DFT results

[HSE06@PBE] hexagonal MgTe (magnesium telluride) in P63mc, #186: calculated band-gap energy = 3.26 eV [lab value: MgTe (phase not stated): band gap = 3.49 eV]
[HSE06@PBE] hexagonal GeSiO4 in P63mc, #186, at 10 GPa: calculated band-gap energy = 6.61 eV
[HSE06] cubic rubidium fluosilicate in Fm-3m, #225, +1% uniaxial strain along [001], other dimensions held: calculated band-gap energy = 9.07 eV
[rSCAN] Hf2Sn2TeS3Se4, 2D sheet: calculated band-gap energy = 0.30 eV
[revPBE] WMoTe4, 2D sheet, +2% biaxial strain in its plane: calculated band-gap energy = 0.00 eV
[PBE] orthorhombic HfSn2SiO8 in Cmmm, #65: calculated band-gap energy = 2.22 eV
[vdW-DF-cx] trigonal Ga2SSe2 in P3m1, #156, at 3 GPa: calculated band-gap energy = 0.00 eV
[HSE06@PBE] chlorargyrite (silver monochloride): calculated band-gap energy = 2.35 eV [lab value: band gap = 3.25 eV (0 K, indirect)]
[r2SCAN] orthorhombic Co3NiSi8 in Cmmm, #65, -2% uniaxial strain along [010]: calculated band-gap energy = 0.00 eV
[PBE] cubic perovskite lanthanum manganese oxide: calculated band-gap energy = 0.00 eV [lab value: LaMnO3 (orthorhombic perovskite, Pnma): band gap = 1.3 eV]
[GFN1-xTB (tight binding)] trigonal TiW2NbS8 in P3m1, #156, -1% biaxial strain in the (0001) plane: calculated band-gap energy = 0.00 eV
[GW (G₀W₀@PBE)] cubic Li2O (dilithium oxide) in Pn-3m, #224: calculated band-gap energy = 4.50 eV [lab value: Li2O (Fm-3m): band gap = 8.0 eV (single crystal)]
[r2SCAN] hexagonal CaHfFe4 in P-6m2, #187, spins ferromagnetic: calculated band-gap energy = 0.00 eV
[PBE] orthorhombic BiSbSeTe2 in Imm2, #44, +2.25% uniaxial strain along [100], other dimensions held: calculated band-gap energy = 0.00 eV
[GW (G₀W₀@PBEsol)] Hf3ZrO8 in P-42m: calculated band-gap energy = 6.13 eV
[GW (G₀W₀@PBE)] orthorhombic YScInN3 in Imm2, #44: calculated band-gap energy = 2.02 eV
[r2SCAN] tetragonal pentamolybdenum trisilicide, +1.5% biaxial strain in the (110) plane: calculated band-gap energy = 0.00 eV [lab value: unstrained Mo5Si3 (I4/mcm): band gap = 0 eV (metallic, no gap)]
[r²SCAN+rVV10] trigonal TiTaTe4 in P-3m1, #164, -4.5% uniaxial strain along [11-20]: calculated band-gap energy = 0.00 eV
[HSE06+D3(BJ)] orthorhombic SnO (tin(II) oxide) in Pmn21, #31, -2% uniaxial strain along [001]: calculated band-gap energy = 2.01 eV [lab value: unstrained SnO (P4/nmm): band gap = 0.7 eV (indirect, optical absorption)]
[HSE06] sulvanite-type Cu3NbS4 in P-43m: calculated band-gap energy = 2.68 eV
[PBEsol] monoclinic YIn2Al2N5 in Cm, #8: calculated band-gap energy = 1.12 eV
[PBEsol] Sb2S3, sheet, +2% uniaxial strain in its plane, at right angles to a shortest lattice vector, other dimensions held: calculated band-gap energy = 1.15 eV
[HSE06@PBE] cubic K3SbO3 in I-43m, #217: calculated band-gap energy = 4.10 eV
[HSEsol] InGa3Se2S2 in P3m1, +3.6% biaxial strain in the (0001) plane: calculated band-gap energy = 0.94 eV
[PW91] Co in Fm-3m, -2.4% biaxial strain in the (001) plane: calculated band-gap energy = 0.00 eV [lab value: unstrained Co (A1, Fm-3m): band gap = 0 eV (metallic, no gap)]
[HSE06@PBE] monoclinic Mo4SSe7 in Cm, #8 (remark: doubtful: the step to a band edge, which was taken from another method's bands, may not hold here): calculated band-gap energy = 1.16 eV
[LDA] nickeline (NiAs) in P63/mmc, +2.25% uniaxial strain along [11-20]: calculated band-gap energy = 0.00 eV [lab value: unstrained NiAs (niccolite, P63/mmc): band gap = 0 eV (metallic, no gap)]
[LDA] trigonal HfSSe in P3m1, #156, +2% uniaxial strain along [11-20], other dimensions held: calculated band-gap energy = 0.47 eV
[PBEsol] monoclinic Sc3In2AlN6 in C2/m, #12, -2.4% biaxial strain in the (001) plane: calculated band-gap energy = 1.01 eV
[GLLB-SC] orthorhombic SnGeSSe in Pmc21, #26: calculated band-gap energy = 1.50 eV
[GW (G₀W₀@PBE)] zinc blende aluminium antimonide: calculated band-gap energy = 1.74 eV [lab value: band gap = 1.6 eV (300 K)]
[PBEsol] trigonal HfTaMoC3 in P-3m1, #164, at 20 GPa: calculated band-gap energy = 0.00 eV